WC predicts that a 2D slab of MoSSe (remark: doubtful) has a WF of 5.05 eV.

PBE+U gives Zn₆Cu₂Ir₄Gd [Immm, #71] a mean atomic volume of 15.7 Å³ per atom.

optB88-vdW gives TiCa₃CAs₂ [P6̄m2, #187] (under an applied pressure of 4 GPa) (remark: not the ground state) a computed electronic band gap of 0.00 eV.

DFT (LDA) gives Zn₂MgSeTe₂ [Cm, #8] a computed electronic band gap of 0.79 eV.

LDA (VWN) gives In2O2ClBr [Pmm2] (remark: doubtful) a hole effective mass m_h* harmonically averaged over directions of 0.899 m_0.

PBE+rVV10L predicts that TaMoSe3Te [P3m1] (remark: doubtful: it includes the strain energy of another functional's geometry) has a ΔH_f of -0.62 eV/atom.

DFT-PBEsol predicts that NbAs [I4₁md, #109] ((110) biaxial strain, ε = -2%) has a computed electronic band gap of 0.00 eV. Experiment gives unstrained NbAs (I41md) a band gap of 0 eV (metallic, no gap).

DFT-HSE06 gives Ga₃In₂ScN₆ [P31m, #157] a computed electronic band gap of 2.61 eV.

EAM (force field) gives Co2PtNi9 [P4/mmm] a mean atomic volume of 11.1 Å³ per atom.

rigid-ion Morse (force field) gives ordered Mg₀.₂₅Zn₀.₇₅O [R3m, #160] (+3% [11̄00] uniaxial strain) a mean atomic volume of 11.8 Å³ per atom.

DFT-PBEsol gives Ga₄Mn [Im3̄m, #229] ((001) biaxial strain, ε = +3.6%) a DOS within ~0.4 eV of E_F of 0.375 states/eV per atom, a highest spin moment of any atom of 1.204 Bohr magnetons and an avg. in-plane stress (+ = tension) of 6.392 GPa. In the lab, Ga4Mn (Im-3m) shows an ordered moment of 0.8 μB (for Mn, at 1.5 K, by neutron powder diffraction, on a polycrystal).

DFT-PBE predicts that SnCu₃ [P6₃/mmc, #194] (under an applied pressure of 3 GPa) has a mean atomic volume of 14.3 Å³ per atom. In the lab, SnCu3 (Cmcm) at ambient pressure shows a volume of 14.27 Å³/atom (293 K, diffraction).

DFT (LDA) gives In₃PAs₂ [Imm2, #44] an elastic Debye temperature θ_D of 260.0 K.

GW (G₀W₀@PBE) gives tetragonal perovskite TiBaO₃ a computed electronic band gap of 3.32 eV. When it is measured, the band gap is 3.3 eV (tetragonal).

PBE0@PBE gives a 2D slab of Bi₂Te₃ (strained +1% along both in-plane axes) a computed minimum direct energy gap of 2.407 eV.

DFT-PBEsol predicts that Sn3Ge4Si3 [R3m] has a softest optical mode frequency at q = 0 (negative if unstable) of 34.92 cm^-1.

DFT (LDA) gives a sheet of WMoS4 (+1% biaxial strain in its plane) a conduction band minimum below the vacuum level of 4.32 eV.

DFT-PBE gives ordered BaZr₀.₅Ti₀.₅O₃ [P4/mmm, #123] ((001) biaxial strain, ε = -1%) a mean atomic volume of 13.9 Å³ per atom.

DFT-r2SCAN predicts that H₂PbNi₂As₂O₁₀ [C2/m, #12] (remark: not the ground state) has a total magnetic moment per atom of 0.12 Bohr magnetons per atom.

PBE+D3(BJ) gives ordered W₀.₂₅Mo₀.₇₅Se₂ [Imm2, #44] ((010) plane strained biaxially by +1.6%, remaining dimensions unchanged) (remark: doubtful) an electron effective mass of 0.58 m_0.

DFT-PBEsol predicts that MgHf2O5 [Cmcm] has a mean atomic volume of 13.2 Å³ per atom.

DFT-PBE gives Cd3S2Te [P3m1] a ΔH_f of -0.55 eV/atom.

DFT-PBE predicts that α-CaF₂ (remark: without LO-TO splitting) has a highest optical phonon frequency at Γ of 310 cm^-1. Measurements on it find a highest zone-centre phonon of 323 cm⁻¹ (fluorite, single crystal, 300 K, Raman spectroscopy).

DFT-r2SCAN predicts that B2 RuAl [Pm3̄m, #221] has a DOS within ~0.2 eV of E_F of 0.760 states/eV per atom and a mean magnitude of the group velocity on the Fermi surface of 5.824 10⁵ m/s.

DFT-PBEsol predicts that 413 MAX phase AlTi₄N₃ ((0001) biaxial strain, ε = +1.6%) has a lattice parameter a of 3.013 Å, a lattice parameter c of 23.05 Å, a crystal density of 4.774 g/cm3, an average nearest-neighbour interatomic distance of 2.179 Å, a minimum first-shell distance around Ti of 2.064 Å and a longest Ti–neighbour distance in the first coordination sphere of 2.133 Å. In the lab, unstrained AlTi4N3 (P63/mmc) shows a = 2.99, c = 23.37 Å and a density of 4.6 g/cm³ (polycrystal, less than 1 vol% TiN).

DFT-HSE06 predicts that a 2D slab of MoO₃ (strained +0.8% along both in-plane axes) has a computed minimum direct energy gap of 4.258 eV.

DFT-PBEsol predicts that ordered Cs₀.₅K₀.₅SnCl₃ [P4/mmm, #123] has a hole effective mass m_h* harmonically averaged over directions of 0.061 m_0.

DFT-PBE gives Pd₇MnPr₂P₃ [I4̄m2, #119] (remark: 4f levels left out) a computed gap between occupied and unoccupied bands at the sampled k-points (may overestimate the band gap, reported as 0 below 0.1 eV) of 0.00 eV.

MACE-MPA-0+D3(BJ) (machine-learned potential) predicts that ZnCdMgO₃ [P3m1, #156] has a ΔH_f of -1.82 eV/atom.

PET-OMat-S (machine-learned potential) predicts that Sn₂ZrCaSi₂ [Imm2, #44] has a mean atomic volume of 23.8 Å³ per atom.

PBE0@PBE predicts that ordered Hf₀.₂₅Zr₀.₇₅Se₂ [P1, #1] has a computed minimum direct energy gap of 2.345 eV.

DFT-PBE gives Si2GeSn [Pmm2] a mean atomic volume of 24.9 Å³ per atom.